{"formula": "Sc3CuPt", "sg": "P2/c, no. 13", "case": "m/n superlattice, m = 2, n = 2", "xc": "PBEsol", "volume [Å³ per atom]": 19.6}
{"formula": "rhombohedral KNbO3", "experimental value": "KNbO3 (P4mm): volume 12.98 Å³/atom (diffraction)", "xc": "PET-OMAD-S (machine-learned potential)", "volume [Å³ per atom]": 12.9}
{"formula": "Pt3PdCoNiSi3Ge3", "sg": "P1", "case": "2 + 2 superlattice", "xc": "MACE-MPA-0 (machine-learned potential)", "volume [Å³ per atom]": 14.4}
{"formula": "Z phase (NbCrN)", "experimental value": "volume 11.36 Å³/atom (diffraction)", "xc": "PET-OMat-S (machine-learned potential)", "volume [Å³ per atom]": 11.4}
{"formula": "Ti3V3MoFe", "sg": "R-3, no. 148", "case": "m/n superlattice, m = 2, n = 2", "xc": "r²SCAN", "volume [Å³ per atom]": 14.3}
{"formula": "BaCa2Mg", "sg": "P4mm, no. 99", "xc": "WC", "volume [Å³ per atom]": 38.3}
{"formula": "AgRuRh2Co2", "sg": "Pmm2", "case": "1 + 1 superlattice", "xc": "PET-OMat-S (machine-learned potential)", "volume [Å³ per atom]": 13.8}
{"formula": "Ag2SnP2", "sg": "P-3m1", "xc": "SevenNet-0 (machine-learned potential)", "volume [Å³ per atom]": 20.6}
{"formula": "TaCoCu2", "sg": "Pmmn, no. 59", "xc": "SevenNet-0 (machine-learned potential)", "remark": "doubtful: it relaxed to a cell whose proportions differ from the given one's by over 8%", "volume [Å³ per atom]": 12.7}
{"formula": "NiMoAs2", "sg": "P63/mmc, no. 194", "xc": "optPBE-vdW", "volume [Å³ per atom]": 15.8}
{"formula": "LaAg2AlPb", "sg": "P4/mmm, no. 123", "case": "m/n superlattice, m = 2, n = 2", "xc": "PBEsol", "volume [Å³ per atom]": 23.2}
{"formula": "FeCo4Pd3", "sg": "I4/mmm, no. 139", "xc": "EAM (force field)", "volume [Å³ per atom]": 12.8}
{"formula": "Hf2Fe7", "sg": "C2/m, no. 12", "xc": "PET-OMat-S (machine-learned potential)", "volume [Å³ per atom]": 13.3}
{"formula": "Pd2AlCu", "sg": "Pmma", "case": "2 + 2 superlattice", "xc": "HSE06", "volume [Å³ per atom]": 13.8}
{"formula": "BaGa3Si", "sg": "I4mm, no. 107", "xc": "PBEsol", "volume [Å³ per atom]": 21.6}
{"formula": "ZrNb2N", "sg": "P4/nmm", "xc": "r²SCAN", "volume [Å³ per atom]": 15.4}